{"formula": "Ta-W-Cr compound TaWCr2", "sg": "No. 225", "xc": "HSEsol", "computed band gap [eV]": 0.0}
{"formula": "RbSiH2", "sg": "No. 5", "case": "(100) biaxial strain, ε = +2%", "xc": "r²SCAN", "computed band gap [eV]": 2.5}
{"formula": "hafnium niobium copper silicide (HfNbCu2Si4)", "sg": "No. 99", "case": "keeping the TiNbCu2Si4 lattice", "xc": "r²SCAN+SOC", "computed band gap [eV]": 0.0}
{"formula": "Cd2HgS2Te", "sg": "No. 44", "case": "+3% (010) biaxial strain, out-of-plane dimension fixed", "xc": "r²SCAN", "computed band gap [eV]": 0.4}
{"formula": "strontium calcium zinc nitride (SrCaZnN2)", "sg": "No. 107", "xc": "N12-SX", "computed band gap [eV]": 1.8}
{"formula": "Mg-Ti-Ir-Al compound MgTiIrAl", "sg": "No. 216", "case": "(001) biaxial strain, ε = +0.8%", "xc": "SCAN", "computed band gap [eV]": 1.1}
{"formula": "Hf-Sc-Co compound HfSc3Co2", "sg": "No. 42", "xc": "LDA", "computed band gap [eV]": 0.0}
{"formula": "CdBiS2Br", "sg": "No. 12", "xc": "r²SCAN+D4", "computed band gap [eV]": 2.2}
{"formula": "cubic CsK2Sb", "case": "-3% (001) biaxial strain, out-of-plane dimension fixed", "observed": "unstrained CsK2Sb (Fm-3m): band gap = 1.0 eV", "xc": "BEEF-vdW", "computed band gap [eV]": 1.0}
{"formula": "ZnGa2Se4", "sg": "P-42m", "observed": "ZnGa2Se4 (phase not stated): band gap = 2.2 eV (298 K, approximate)", "xc": "HSE06", "computed band gap [eV]": 2.1}
{"formula": "2H-NbS2", "case": "(0001) biaxial strain, ε = -2.4%", "observed": "unstrained NbS2 (P63/mmc): band gap = 0 eV (a metal, no gap)", "xc": "rVV10", "computed band gap [eV]": 0.0}
{"formula": "TlSrSCl", "sg": "No. 160", "case": "keeping the KSrSCl lattice", "xc": "RS-DDH", "computed band gap [eV]": 3.6}
{"formula": "Cu2ZnSiO4", "sg": "I-4", "xc": "HSEsol", "remark": "doubtful", "computed band gap [eV]": 1.2}
{"formula": "ordered HgS0.25Se0.75", "sg": "No. 156", "case": "keeping the Cd4SSe3 lattice", "xc": "HSE06", "computed band gap [eV]": 0.0}
{"formula": "barium hafnium sulfide (BaHfS3)", "sg": "No. 12", "xc": "HSE06", "computed band gap [eV]": 1.3}
{"formula": "Ti-Pt-Al compound TiPtAl", "sg": "No. 194", "case": "+2.4% uniaxial strain parallel to [11-20]", "xc": "HSE06", "computed band gap [eV]": 0.0}
{"formula": "Sr4As2N", "sg": "No. 139", "case": "keeping the Sr4Au2N lattice", "xc": "optB88-vdW", "computed band gap [eV]": 0.0}
{"formula": "Hf-Zr-Au-Sn compound HfZr5AuSn", "sg": "No. 25", "xc": "r²SCAN+SOC", "computed band gap [eV]": 0.0}
{"formula": "Ta-Ru-Co-Mg compound TaRuCoMg", "sg": "No. 216", "case": "keeping the TaRuCoZn lattice", "xc": "HISS", "computed band gap [eV]": 0.0}
{"formula": "zinc nickel oxide (ZnNiO2)", "sg": "No. 47", "xc": "DD-r²SCANH", "computed band gap [eV]": 2.8}
{"formula": "CdHgZn6Se8", "sg": "P3m1", "case": "on the lattice of CdHgZn6S8", "xc": "DD-r²SCANH", "computed band gap [eV]": 1.9}
{"formula": "AgIn2SbS2", "sg": "No. 119", "xc": "TASK", "computed band gap [eV]": 0.4}
{"formula": "BiSbSeTe2", "sg": "C2/m", "xc": "HSE06+D3(BJ)", "computed band gap [eV]": 0.2}
{"formula": "barium lanthanum ruthenium oxide (Ba2LaRuO6)", "sg": "No. 148", "xc": "vdW-DF-cx+U", "remark": "not the ground state; doubtful: the gap is so narrow that the bands may be crossed or inverted", "computed band gap [eV]": 0.1}
{"formula": "In4AsP2Te", "sg": "No. 65", "xc": "r²SCAN+SOC", "computed band gap [eV]": 0.0}
{"formula": "Cs3VO2S2", "sg": "Imm2", "xc": "PBE0-1/3", "computed band gap [eV]": 4.7}
{"formula": "yttrium indium nitride (Y3InN)", "sg": "No. 221", "case": "keeping the Sc3InN lattice", "xc": "rMS-RPBEl", "computed band gap [eV]": 0.0}
{"formula": "Zn4OTe3", "sg": "No. 215", "case": "(001) biaxial strain, ε = +3%", "xc": "HSE06", "remark": "doubtful", "computed band gap [eV]": 0.4}
{"formula": "barium silver antimonide (Ba2AgSb)", "sg": "No. 160", "xc": "HSE06", "computed band gap [eV]": 0.9}
{"formula": "thallium bismuth sulfide (TlBiS2)", "sg": "No. 166", "observed": "band gap = 0.4 eV", "xc": "rev-vdW-DF2", "computed band gap [eV]": 0.4}
{"formula": "platinum cobalt oxide (PtCoO2)", "sg": "No. 166", "case": "+2.4% (0001) biaxial strain, out-of-plane dimension fixed", "observed": "unstrained PtCoO2 (delafossite 3R, R-3m): band gap = 0 eV (metallic, no gap)", "xc": "HSE06", "computed band gap [eV]": 0.0}
{"formula": "ordered Zr0.25Ti0.75Ag", "sg": "No. 99", "xc": "HSE06", "computed band gap [eV]": 0.0}